{"compound": "PbSnO2", "system": "ultrathin sheet, +3.2% biaxial strain in its plane", "method": "WC", "effective mass of electrons [m₀]": 0.50}
{"compound": "hexagonal CaPd5", "space_group": "P6/mmm", "method": "CHGNet 0.3.0 (machine-learned potential)", "VRH shear modulus G [GPa]": 29.45, "isotropic Young's modulus in the Voigt–Reuss–Hill (VRH) scheme [GPa]": 80.74, "C11 [GPa]": 138.4, "C12 [GPa]": 80.35, "C13 [GPa]": 84.08, "C33 [GPa]": 170.5}
{"compound": "h-MgO", "space_group": "P63/mmc", "experiment": "MgO (Fm-3m): band gap 7.8 eV (direct)", "method": "GW (G0W0@PBE)", "theoretical energy band gap [eV]": 5.6}
{"compound": "VSnSe4", "system": "ultrathin sheet", "method": "DFT (PBE)", "DOS within ~0.2 eV of EF [states/eV per atom]": 0.479}
{"compound": "tetragonal NaMgSb", "space_group": "P4/nmm", "experiment": "volume 27.57 Å³/atom (diffraction)", "method": "PBE+D4", "remark": "doubtful: the cell isn't fully relaxed", "volume [Å³/atom]": 27}
{"compound": "orthorhombic Ta2NbBiO10", "space_group": "Amm2", "method": "DFT (PBE)", "volume [Å³/atom]": 18}
{"compound": "cubic YAg3", "space_group": "Fm-3m", "method": "WC", "E_form [eV per atom]": -0.2}
{"compound": "hexagonal ReSSe", "space_group": "P6_3mc", "method": "PBE+D3(BJ)", "C33 [GPa]": 65.63, "C44 [GPa]": 19.83}